{"compound": "CoNi2Cu", "space_group": "P-6m2", "method": "PET-OMat-S (machine-learned potential)", "remark": "without LO-TO splitting", "ω_max(Γ) [cm^-1]": 292}
{"compound": "Al2InSc3N6", "space_group": "Amm2", "method": "PET-MAD-S 1.6 (machine-learned potential)", "remark": "without LO-TO splitting", "ω_max(Γ) [cm^-1]": 811}
{"compound": "ScAlBN3", "space_group": "P3m1", "system": "on the lattice of GaAlBN3", "method": "DFT (r2SCAN)", "remark": "without LO-TO splitting", "ω_max(Γ) [cm^-1]": 1150}
{"compound": "zinc blende GaSb", "space_group": "F-43m", "system": "-1% isotropic strain within the (001) plane", "method": "SevenNet-l3i5 (machine-learned potential)", "remark": "without LO-TO splitting", "ω_max(Γ) [cm^-1]": 178, "measured": "GaSb (F-43m): highest zone-centre phonon 226 cm⁻¹ (by Raman scattering, on a bulk sample)"}
{"compound": "marcasite-type RuSb2", "system": "-1% isotropic strain within the (001) plane", "method": "DFT (r2SCAN)", "remark": "without LO-TO splitting", "ω_max(Γ) [cm^-1]": 254}
{"compound": "Rb2ScAgCl6", "space_group": "P4/mmm", "method": "PET-OMat-S (machine-learned potential)", "remark": "without LO-TO splitting", "ω_max(Γ) [cm^-1]": 300}
{"compound": "Ti3CN2", "space_group": "P-3m1", "method": "PET-OMAD-S (machine-learned potential)", "remark": "without LO-TO splitting", "ω_max(Γ) [cm^-1]": 676}
{"compound": "Sn2Si3Ge5", "space_group": "I-4m2", "method": "SevenNet-l3i5 (machine-learned potential)", "remark": "without LO-TO splitting", "ω_max(Γ) [cm^-1]": 335}
{"compound": "willemite-II Si3N4", "space_group": "I-43d", "system": "at 4 GPa", "method": "DFT (PBEsol)", "remark": "without LO-TO splitting", "ω_max(Γ) [cm^-1]": 939, "measured": "Si3N4 (P63/m) at ambient pressure: highest zone-centre phonon 1047 cm⁻¹ (Raman)"}
{"compound": "K2PtBr4", "space_group": "P4/mmm", "system": "+2.4% biaxial strain in the (001) plane", "method": "PET-OMat-S (machine-learned potential)", "remark": "without LO-TO splitting", "ω_max(Γ) [cm^-1]": 218, "measured": "unstrained K2PtBr4 (P4/mmm): highest zone-centre phonon 232 cm⁻¹ (vibrational spectroscopy)"}
{"compound": "Li2ClF", "space_group": "P4/mmm", "method": "PBE+D3(BJ)", "remark": "doubtful; without LO-TO splitting", "ω_max(Γ) [cm^-1]": 528}
{"compound": "cubic perovskite ZrPbO3", "method": "DFT (PBE)", "remark": "without LO-TO splitting", "ω_max(Γ) [cm^-1]": 520}
{"compound": "TiW2NbCo8", "space_group": "R3m", "method": "MACE-MPA-0 (machine-learned potential)", "remark": "without LO-TO splitting", "ω_max(Γ) [cm^-1]": 354}
{"compound": "Mo2WNbS8", "space_group": "Pmm2", "method": "GFN1-xTB (tight binding)", "remark": "without LO-TO splitting", "ω_max(Γ) [cm^-1]": 426}
{"compound": "wurtzite BP", "space_group": "P63mc", "system": "+0.5% biaxial strain in the (0001) plane", "method": "DFT-LDA", "remark": "without LO-TO splitting", "ω_max(Γ) [cm^-1]": 814, "measured": "unstrained BP (zinc blende, F-43m): highest zone-centre phonon 794 cm⁻¹ (300 K, Raman scattering)"}
{"compound": "2H-Ag", "system": "-0.75% isotropic strain within the (0001) plane", "method": "EAM (force field)", "remark": "without LO-TO splitting", "ω_max(Γ) [cm^-1]": 171}
{"compound": "chalcopyrite ZnSiAs2", "space_group": "I-42d", "method": "DFT (PBEsol)", "remark": "without LO-TO splitting", "ω_max(Γ) [cm^-1]": 392}
{"compound": "2H-CuGaO2", "space_group": "P63/mmc", "system": "+1% biaxial strain in the (0001) plane", "method": "DFT (PBE)", "remark": "without LO-TO splitting", "ω_max(Γ) [cm^-1]": 712, "measured": "unstrained CuGaO2 (rhombohedral delafossite, R-3m): highest zone-centre phonon 729 cm⁻¹ (Raman spectroscopy)"}
{"compound": "SnTiSe4", "space_group": "P2/m", "method": "optB88-vdW", "remark": "without LO-TO splitting", "ω_max(Γ) [cm^-1]": 253}
{"compound": "AgNi2In", "space_group": "F-43m", "method": "MACE-MPA-0 (machine-learned potential)", "remark": "without LO-TO splitting", "ω_max(Γ) [cm^-1]": 180}
{"compound": "InCuSSe", "space_group": "Pmm2", "method": "MACE-MPA-0 (machine-learned potential)", "remark": "without LO-TO splitting", "ω_max(Γ) [cm^-1]": 262}
{"compound": "AlSc2N3", "space_group": "P-3m1", "method": "CHGNet 0.3.0+D3(BJ) (machine-learned potential)", "remark": "without LO-TO splitting", "ω_max(Γ) [cm^-1]": 671}
{"compound": "antiperovskite PbCa3O", "space_group": "Pm-3m", "system": "at 1 GPa", "method": "DFT (PBEsol)", "remark": "without LO-TO splitting", "ω_max(Γ) [cm^-1]": 299}
{"compound": "K3Cl2I", "space_group": "P-6m2", "method": "DFT-LDA", "remark": "without LO-TO splitting", "ω_max(Γ) [cm^-1]": 195}